First-principles data

compound; space group; system; method; remark; result; experiment
ZnAl4As4Se; R3m; -; DFT-r2SCAN; -; "density 4.01 g/cm3; decomposition energy (negative if stable) 4 meV per atom; E_coh 3.65 eV/atom"; -
fluorite ThO2; -; -; DFT-HSE06; -; calculated Eg 6.12 eV; band gap 5.5 eV (approximate)
Mn24Al5; I-43m; -; DFT-r2SCAN; -; bulk modulus 74 GPa; -
Ca2MnF6; P-3m1; -; DFT-HSE06; -; "calculated smallest direct band-gap energy Eg,dir 6.45 eV; density 3.55 g/cm3; decomposition energy (negative if stable) 28 meV per atom"; -
Sc4SiS2; Cmmm; -; DFT-r2SCAN; -; "density 3.18 g/cm3; decomposition energy (negative if stable) 123 meV per atom; E_coh 5.21 eV/atom; density of states at the Fermi energy 0.51 per eV per atom"; -
orthorhombic SnS; Pnma; -; diffusion Monte Carlo on cohesion (with LDA's fixed nodes); -; atomisation energy per atom calculated with diffusion QMC 3.63 eV/atom; cohesive energy 682 kJ/mol (heats of formation)
MgAl2SiN4; I-42m; -; derived from diffusion Monte Carlo on cohesion (with LDA's fixed nodes) and from the RPA on formation and cohesion (on r²SCAN's orbitals); -; RPA underestimate of E_coh 0.20 eV/atom; -
Ca5TeS4; I4/mmm; -; DFT-HSE06; -; calculated smallest direct band-gap energy Eg,dir 2.66 eV; -
BaSn3S4; P2_1/m; -; the Wannier-Mott model (on r²SCAN's masses and permittivity); by the Wannier-Mott model; binding energy of the lowest-lying singlet exciton with one-shot GW energies 0.0379 eV; -
Co2B; I4/mcm; -; DFT-r2SCAN; -; "maximum magnetic moment on an individual atom 1.43 μB; absolute spin polarisation at the Fermi level 46 %; ferromagnetic stabilization energy relative to the lowest competing magnetic order 46 meV per magnetic atom"; ordered moment 0.81 μB (single crystal, for Co, magnetometry)
CsCl-type CaTl; -; -; r²SCAN+rVV10; -; formation energy -0.54 eV/atom; formation enthalpy -163.2 kJ/mol, or -0.8457 eV/atom
ZnInSbTe; R3m; -; r²SCAN+rVV10; -; "density 5.64 g/cm3; decomposition energy (negative if stable) 43 meV per atom; E_coh 2.73 eV/atom"; -
Ga2Al4O9; P-3c1; temperature: 300; PET-OMAD, anharmonic (SCPH), static frequency at 300 K, on a structure that the potential relaxed and DFT didn't; -; static frequency of the lowest Γ-point optical phonon at 300 K from SCPH with a machine-learned potential 112 1/cm; -
HfNb2H4; I4_1/a; -; DFT-r2SCAN; -; "elastic shear modulus 62 GPa; elastic modulus (E) 166 GPa"; -
Fe5CoAl6; P2/m; -; r²SCAN+DMFT at 600 K with a fixed double counting, paramagnetic; -; "energy gap from paramagnetic DMFT 0.0 eV; maximum DMFT instantaneous local moment √⟨m_z²⟩ 1.83 μB; local magnetic moment at long times in dynamical mean-field theory 0.88 μB"; -
Sm2Pt3Ge5; Ibam; (121) surface; DFT-r2SCAN; -; work function 3.43 eV; -
YCrTeO6; P-31c; -; DFT-HSE06; -; mean atomic volume 12.2 Å^3/atom; -
Cs2PtAs2; Cmcm; -; DFT-r2SCAN; -; formation energy -0.66 eV/atom; -
Cu3ZnV4O14; P1; -; r²SCAN+U; -; "elastic shear modulus 30 GPa; elastic modulus (E) 80 GPa"; -
Ti5CuSb2; I4/mcm; (101) surface; DFT-r2SCAN; -; specific surface energy 1.53 J/m2; -
FeInF6; R-3; (11-26) surface; r²SCAN+U; -; specific surface energy 0.75 J/m2; -
MgV2O4; I4_1/a; -; r²SCAN+U; -; bulk modulus 177 GPa; -
Ti3Mo3B4; Amm2; -; DFT-r2SCAN; -; magnetization M 0.00 Bohr magnetons per atom; -
Hf2AlB6; P6/mmm; -; DFT-r2SCAN; -; "density 8.77 g/cm3; decomposition energy (negative if stable) 62 meV per atom; E_coh 6.61 eV/atom; density of states at the Fermi energy 0.13 per eV per atom"; -